DFT results

Kr (P6$_3$/mmc, No. 194) by r2SCAN+D3(BJ) -> cell volume per atom 46.3 Å^3/atom
Sn$_4$ZnSeTe$_4$ (R3m, No. 160) by PET-MAD-S 1.6 (machine-learned potential) (remark: doubtful: it relaxed to a cell whose proportions differ from the given one's by over 8%) -> E$_{form}$ -0.30 eV/atom
Nb$_2$Co$_2$GaSb (I$\bar{4}$2d, No. 122) by PBEsol+DMFT -> largest lasting magnetic moment of any d shell in the paramagnetic regime 0.052 Bohr magnetons, largest instantaneous d-shell moment m$_{inst}$ 1.731 Bohr magnetons
CHCl$_3$ (P6$_3$, No. 173), at 3 GPa by SCAN -> electron band mass 1.43 m_0
WRuNi$_2$ (I4/mmm, No. 139) by HSE -> calculated band gap 0.00 eV
W (Fd$\bar{3}$m, No. 227), +0.75% biaxial strain in the (001) plane by MN12-SX -> DOS within ~0.2 eV of E$_F$ 0.860 states/eV per atom
CdHfF6 (P3) by GGA-PBEsol -> energy relative to the R$\bar{3}$ ordering 75.50 meV/atom, reciprocal of the direction-averaged inverse hole effective mass 2.708 m_0
LiLa$_2$AgO$_2$Te$_2$ (P$\bar{4}$m2, No. 115) by MACE-MPA-0 (machine-learned potential) -> C$_{44}$ 23.59 GPa, Poisson's ratio (Hill) 0.299, longitudinal sound speed in the polycrystalline material 3.811 km/s, aggregate shear-wave velocity V$_S$ 2.039 km/s, θ$_D$^el 241.9 K
WPt$_4$ (I4/m, No. 87) by LDA -> DOS within ~0.2 eV of E$_F$ 0.856 states/eV per atom
Zr$_3$RuSi$_3$ (C2/m, No. 12) by PET-OMat-S (machine-learned potential) -> E$_{form}$ -0.92 eV/atom
Zr$_3$Ti$_3$C$_2$N$_4$ (Pmm2, No. 25), -2.4% uniaxial strain along [010] by PET-OMAD-S (machine-learned potential) -> cell volume per atom 10.7 Å^3/atom
NbMoW$_2$Ru$_4$Co$_8$ (I4mm, No. 107), at 7.5 GPa by MACE-MPA-0 (machine-learned potential) -> cell volume per atom 12.4 Å^3/atom
VPd$_3$ (Pm$\bar{3}$m, No. 221), +4.5% uniaxial strain along [001] by TPSS -> cell volume per atom 14.7 Å^3/atom [lab value: unstrained VPd3 (I4/mmm): volume = 14.34 Å³/atom (diffraction)]
FeCdSn$_5$ (Ama2, No. 40) by optPBE-vdW -> cell volume per atom 25.1 Å^3/atom
CrB-type VB (Cmcm, No. 63), -4.5% uniaxial strain along [010] by r²SCAN -> longest center-to-vertex distance in the V coordination polyhedron 2.226 Å, mean transverse normal strain 0.710 %
perfluoronaphthalene (C$_{10}$F$_8$), +2.4% uniaxial strain along [010] by HSE06+D3(BJ) -> calculated band gap 4.10 eV
CoAu5 (P4/mmm) by GGA-PBEsol -> cell volume per atom 16.0 Å^3/atom
C2I4O2Pt2 (C2/c), +0.8% biaxial strain in the (010) plane by rVV10 (remark: doubtful) -> reciprocal of the direction-averaged inverse hole effective mass 2.082 m_0
Sr$_4$Ir$_4$Ga$_2$SiGe (I4mm, No. 107) by SCAN -> DOS within ~0.4 eV of E$_F$ 0.449 states/eV per atom
Ta$_3$PdNi$_2$ (P4/mmm, No. 123) by r²SCAN (remark: doubtful) -> DOS within ~0.2 eV of E$_F$ 0.934 states/eV per atom
HfTiO4 (P4/nmm), on the lattice of HfZrO4 by GGA-PBEsol -> calculated E$_g$ (direct) 1.162 eV
Fe$_3$AlN$_4$ (R3m, No. 160) by MACE-MPA-0 (machine-learned potential) -> C$_{44}$ 35.62 GPa, Poisson's ratio (Hill) 0.320, longitudinal sound speed in the polycrystalline material 5.910 km/s, aggregate shear-wave velocity V$_S$ 3.043 km/s, θ$_D$^el 469.6 K
ZrTeS$_4$ (P2/m, No. 10) by LDA -> reciprocal of the direction-averaged inverse hole effective mass 0.194 m_0
GdSc$_2$ZnN (P4/mmm, No. 123) by LDA (VWN) -> magnetic moment per atom 1.48 μB/atom